Computed values

HSE06 predicts that SrNiO3 (strontium nickelate) (P6_3mc) has a calculated min. direct gap of 3.260 eV.

HSE06+D3(BJ) predicts that CBr2Se4 (Pna2_1) (at 1.5 GPa) has a calculated min. direct gap of 2.160 eV.

r²SCAN gives AlInSrS4 (P4/nbm) a calculated min. direct gap of 2.973 eV.

HSE06+D3(BJ) predicts that C4H8Cl2N8Zn (P2_1/c) (at 3 GPa) has a calculated min. direct gap of 5.788 eV.

r²SCAN gives Y2In4O9 (Cm) (+2% biaxial strain in the (001) plane, other dimensions held) a calculated min. direct gap of 2.028 eV.

HSE06@PBE predicts that Ga2AlN3 (Cmc2_1) (-4.5% uniaxial strain along [001], other dimensions held) has a calculated min. direct gap of 4.236 eV. Measurements on Ga2AlN3 (alloy, P63mc) find a band gap of 4.09 eV (film, photoluminescence peak).

r²SCAN predicts that AlGa5B2N8 (P3m1) (at 6 GPa) has a calculated min. direct gap of 3.108 eV.

GW (G0W0 from r2SCAN) gives Al2ScLaO6 (P-3m1) (+0.5% uniaxial strain along [11-20]) a calculated min. direct gap of 5.624 eV and a 50th-percentile optical transition energy of 11.32 eV.

mTASK gives InGaAl5As7 (R3m) a calculated min. direct gap of 1.750 eV.

GAM predicts that Mg5Se4Te (R3m) has a calculated min. direct gap of 1.507 eV.

MVS gives CdGeN2 (I-42d) a calculated min. direct gap of 1.590 eV.

HSE06 predicts that M'-yttrium tantalate has a calculated min. direct gap of 6.044 eV. As measured, YTaO4 (C2/c) has a band gap of 5.0 eV (transmittance).

BEEF-vdW predicts that Hf3Ti2S5Se5 (Cm) (-3% biaxial strain in the (010) plane) (remark: doubtful: the gap is so narrow that the bands may be crossed or inverted) has a calculated min. direct gap of 0.091 eV.

r²SCAN gives Rb2MgCdF6 (Fm-3m) (-1% biaxial strain in the (001) plane) a calculated min. direct gap of 6.030 eV.

HSE06 predicts that Ca3CdO4 (Pmmm) has a calculated min. direct gap of 4.151 eV.

r²SCAN predicts that Cd4BeMgS6 (Cm) has a calculated min. direct gap of 2.360 eV.